Computed values

| Crystal | Symmetry | Case | measured | Method | Remark | Result |
|---|---|---|---|---|---|---|
| GaB3PAs3 | Cm | - | - | r²SCANh | - | theoretical Eg 1.00 eV |
| CaHfN2 | P4/nmm | - | - | r²SCAN | - | harmonic average of the effective mass of holes over crystal directions 0.636 m_e |
| MgYNi2Ga2 | P-3m1 | - | - | r²SCAN | - | formation energy -0.51 eV/atom |
| PbZnSe2 | P63mc | - | - | PET-OMAD-S (machine-learned potential) | - | average volume per atom 29.1 Å^3/atom |
| Co3InAl2 | P4/mmm | - | - | HSE | - | formation energy -0.15 eV/atom |
| Ca2TeH2 | I4/mmm | - | - | PBEsol+SOC | - | theoretical Eg^dir 1.397 eV |
| hexagonal actinium sesquioxide | - | under 8 GPa pressure | - | r²SCAN | without LO-TO splitting | ω_max(Γ) 441 cm⁻¹ |
| MgScIrNi | F-43m | - | - | HSE | - | theoretical Eg 0.00 eV |
| BeCd2ZnSe4 | R3m | - | - | PET-MAD-S 1.6 (machine-learned potential) | - | stiffness matrix element C44 18.39 GPa; ν_VRH 0.326; longitudinal wave speed cL in a polycrystal 3.984 km/s; speed of sound (shear waves, polycrystal) 2.023 km/s; Debye temperature from elastic constants 233.2 K |
| Zr4PdAu | I422 | - | - | HSE | - | formation energy -0.44 eV/atom |
| KPbIrH6 | P3m1 | - | - | GGA-PBEsol | - | low-frequency dielectric constant 22.1 |
| Ti2NbPt | Fm-3m | - | - | r²SCAN | - | ρ_calc 10.04 g/cc; mean nearest-neighbour distance 2.742 Å; lattice parameter a 6.332 Å; mean Pt-site bond distance (CN = 8) 2.742 Å |
| MgTiRuIr | F-43m | - | - | GGA-PBEsol | - | bulk elastic modulus 200 GPa |
| cadmium metastannate (CdSnO3) | R-3c | - | - | r²SCAN | - | harmonic average of the effective mass of holes over crystal directions 2.107 m_e; energy difference ΔE with respect to the R-3 phase 24.44 meV per atom |
| Ba2Cu3O5 | Cmmm | - | - | GGA-PBEsol | - | speed of sound (shear waves, polycrystal) 2.756 km/s; Debye temperature from elastic constants 375.0 K |
| B2 RhAl | Pm-3m | +1% uniaxial strain along [110] | - | LDA (VWN) | - | density of electronic states g(E) within roughly 0.2 eV on either side of the Fermi level 0.319 states/eV per atom; Fermi-surface average of vF 5.158 10⁵ m/s |
| Sc2OSeF2 | R-3m | - | - | AM05 | - | theoretical Eg 1.49 eV |
| MgPb4Se4S | Immm | - | - | GGA-PBEsol | doubtful: the cell and its end members may not have kept one structure | E_mix (ref. MgPb4S5 and MgPb4Se5, both Immm) 2.203 meV per atom |
| NaCaP | P4/nmm | - | - | rSCAN | - | theoretical Eg^dir 1.805 eV |
| BaAl | Cmcm | - | - | r²SCAN | - | density of electronic states g(E) within roughly 0.2 eV on either side of the Fermi level 1.159 states/eV per atom; Fermi-surface average of vF 2.825 10⁵ m/s |
| Ca3S2Te | P-3m1 | - | - | HSE | - | theoretical Eg^dir 2.986 eV |
| GaIn4As3Bi2 | R3m | - | - | r²SCAN | - | lowest zone-center optical phonon frequency (negative if imaginary) 21.48 cm⁻¹ |
| Cs2KRhCl6 | Fm-3m | - | - | PET-MAD-S 1.6 (machine-learned potential) | - | formation energy -1.77 eV/atom |
| Al2O3 | R3m | -1.2% biaxial strain in the (10-10) plane | unstrained Al2O3 (R-3c): volume = 8.50 Å³/atom (diffraction) | rigid-ion Morse (force field) | - | average volume per atom 8.7 Å^3/atom |
| rock-salt strontium monoxide | Fm-3m | +0.75% strain applied along the [001] axis | - | SCAN | - | E(ε) − E(0) 0.405 meV per atom; σ (uniaxial, tension positive) 1.193 GPa |
| GaAl2N3 | P-3m1 | under 8 GPa pressure | GaAl2N3 (alloy, P63mc): band gap = 4.87 eV (film, optical transmittance and reflectance) | r²SCAN | - | theoretical Eg 3.83 eV |
| Mo2VSi6 | C222 | - | - | OFR2 | doubtful: it includes the strain energy of another functional's geometry | formation energy -0.43 eV/atom |
| Ba2AuP | R-3m | - | - | MACE-MPA-0 (machine-learned potential) | - | average volume per atom 37.6 Å^3/atom |
| ordered SnTe0.25Se0.25S1.5 | R3m | - | - | optPBE-vdW | doubtful: the gap is so narrow that the bands may be inverted | CBM effective mass 0.41 m_e |
| ZrNb5 | Cmmm | - | - | r²SCAN | - | density of electronic states g(E) within roughly 0.2 eV on either side of the Fermi level 1.504 states/eV per atom; unscreened plasma energy averaged over polarisation directions 6.415 eV; orientation-averaged ρλ product 5.668 10⁻¹⁶ Ω m² |
| SrGa4S7 | C2/c | - | - | GGA-PBEsol | - | low-frequency dielectric constant 11.6 |
| TaNS | R-3m | - | - | rev-vdW-DF2 | - | CBM effective mass 0.45 m_e |